Simulation summary

Q: What does r2SCAN+rVV10 give for CsLiO (cesium lithium oxide) (P2_1/c, No. 14)?
A: The magnetic moment is 0.00 μB per atom.

Task: estimate the r2SCAN+rVV10 result for monoclinic K2TeBr6 (P21/c).
Answer: density 3.83 g/cm³, energy above competing phases -52 meV/atom and cohesive energy 2.63 eV/atom

Task: estimate the r2SCAN result for La3Ni2Ge2P (R-3m, No. 166).
Answer: volume 22.9 Å³ per atom

Task: estimate the r2SCAN+rVV10 result for Tl2CdSe2 (thallium cadmium selenide) (I-42d, No. 122) (remark: without LO-TO splitting).
Answer: highest zone-center phonon 169 cm⁻¹

Q: What does r2SCAN give for chalcopyrite AgAlSe2 (I-42d)?
A: The magnetic moment is 0.00 μB per atom.

Task: estimate the r2SCAN result for KLi3P (potassium lithium phosphide) (P-3m1, No. 164).
Answer: density 1.21 g/cm³, energy above competing phases 107 meV/atom, cohesive energy 2.33 eV/atom and states at Fermi level 0.18 per eV per atom

Q: What does PBEsol give for strontium subnitride (R-3m, No. 166)?
A: The phonon-limited resistivity at 300 K along the best direction is 6.48 μΩ cm, the ratio of the highest to the lowest resistivity by direction is 10.65, the phonon-limited resistivity at 77 K by Ziman's formula is 1.25 μΩ cm, the rise of the phonon-limited resistivity with temperature at 300 K is 0.38 % per K, the Drude lifetime of the electrons at 300 K is 81.6 fs and the plasma energy in PBEsol is 2.54 eV.

Q: What does HSE06+D3 give for NH4InCl4 (I4_1/a, No. 88)?
A: The magnetic moment is 0.00 μB per atom.

Task: estimate the r2SCAN result for Na2MgF4 (sodium magnesium fluoride) (Pbam, No. 55).
Answer: volume 11.7 Å³ per atom

Task: estimate the r2SCAN result for the Li-Mg-Pt-Cu compound LiMgPtCu (F-43m, No. 216).
Answer: formation energy -0.42 eV per atom

Q: What does r2SCAN give for LaRu4B4 (P42/n)?
A: The formation energy is -0.53 eV per atom.

Task: estimate the r2SCAN result for Zr5Ge3 (zirconium germanide) (P6_3/mcm, No. 193).
Answer: density 7.04 g/cm³, energy above competing phases -12 meV/atom, cohesive energy 5.89 eV/atom and states at Fermi level 0.42 per eV per atom
Measurements on it find a density of 7.29 g/cm³ (Mn5Si3 type, x-ray density).

Q: What does G0W0 with spin-orbit coupling give for KTl2TaS4 (potassium thallium tantalum sulfide) (I-42m, No. 121)?
A: The calculated band gap is 3.39 eV.

Task: estimate the vdW-DF3-opt2 result for Ta2Se3S3 (P21/m).
Answer: formation energy -0.79 eV per atom

Q: What does phonons alone in r2SCAN, at 300 K give for LiYPd2As2 (lithium yttrium palladium arsenide) (P-3m1, No. 164)?
A: The mean free path of electrons at 300 K in r2SCAN is 4.8 nm.

Task: estimate the r2SCAN+rVV10 result for sodium hexachlorohafnate (P-31m, No. 162).
Answer: formation energy -2.18 eV per atom
In the lab, Na2HfCl6 (phase not stated) shows a formation enthalpy of -1857 kJ/mol, or -2.139 eV/atom (298 K).

Task: estimate the a learned potential, harmonic, on a structure that the potential relaxed and DFT didn't result for KNaAl2Se4 (potassium sodium aluminum selenide) (I422, No. 97) (element: Na).
Answer: lowest optical phonon at Γ (negative if imaginary) by a learned potential 41 cm⁻¹, highest phonon at Γ without the LO shift by a learned potential 418 cm⁻¹, lowest phonon among the waves that double the cell (negative if imaginary) by a learned potential 35 cm⁻¹, most imaginary phonon (negative, or 0 if there is none) by a learned potential 0 cm⁻¹, top of the phonon spectrum by a learned potential 443 cm⁻¹ and mean phonon frequency by a learned potential 175 cm⁻¹

Task: estimate the rev-vdW-DF2 result for Bi2GeTe4 (R-3m, No. 166).
Answer: volume 33.1 Å³ per atom
When it is measured, the volume is 29.61 Å³/atom (diffraction).

Task: estimate the r2SCAN result for PtHfO4 (Cmmm).
Answer: energy above competing phases 54 meV/atom

Q: What does r2SCAN give for Ba3Al2As4 (barium aluminum arsenide) (Pnma, No. 62) (remark: without LO-TO splitting)?
A: The highest zone-center phonon is 369 cm⁻¹.

Q: What does HSE06 give for calcium nitride fluoride (I4_1/amd, No. 141)?
A: The calculated least direct gap is 3.14 eV.

Task: estimate the r2SCAN result for TlGaO2 (thallium gallium oxide) (Ima2, No. 46).
Answer: electron effective mass 0.53 electron masses

Q: What does HSE06 give for RbMg2Ta3O10 (rubidium magnesium tantalum oxide) (P4/mmm, No. 123)?
A: The formation energy is -2.63 eV per atom.

Q: What does r2SCAN+rVV10, averaged at 300 K give for KBa2SbO (P4/mmm, No. 123)?
A: The mean hole mass is 0.34 mₑ.